{"compound": "ZrTi3VN5", "space_group": "I4mm, no. 107", "method": "RPBE", "magnetic moment [μB/atom]": 0.1}
{"compound": "NbReSi", "space_group": "P-62m", "method": "revPBE+SOC", "density of states within about 0.2 eV of the Fermi level [states/eV per atom]": 0.691}
{"compound": "Ru3WO8", "space_group": "R-3, no. 148", "system": "ε_biax = +2.4% in the (0001) plane", "method": "GGA-PBEsol", "calculated band gap [eV]": 0.0}
{"compound": "β-copper(II) selenide", "system": "ε_biax = +1.6% in the (001) plane", "method": "vdW-DF-C09", "density of states within about 0.4 eV of the Fermi level [states/eV per atom]": 0.430, "energy relative to the unstrained cell [meV/atom]": 6.107, "mean in-plane stress, positive in tension [GPa]": 2.803}
{"compound": "C36 Laves phase TiCo2", "system": "-1% axial strain in the [0001] direction", "expt.": "unstrained TiCo2 (Fd-3m): volume 12.55 Å³/atom (diffraction)", "method": "SevenNet-l3i5 (machine-learned potential)", "volume [Å³/atom]": 12}
{"compound": "CoAgAl2", "space_group": "P4/mmm", "method": "rVV10", "magnetic moment [μB/atom]": 0.1}
{"compound": "Al2O3", "space_group": "R3m", "system": "+2.4% uniaxial strain along [0001]", "expt.": "unstrained Al2O3 (sapphire, R-3c): band gap 9.0 eV", "method": "LDA", "calculated smallest direct gap [eV]": 4.087}
{"compound": "BaSrZrSnO6", "space_group": "F-43m, no. 216", "system": "+1.6% biaxial strain in (001), no Poisson relaxation", "method": "MACE-MPA-0 (machine-learned potential)", "energy relative to the unstrained cell [meV/atom]": 7.820, "mean in-plane stress, positive in tension [GPa]": 5.120}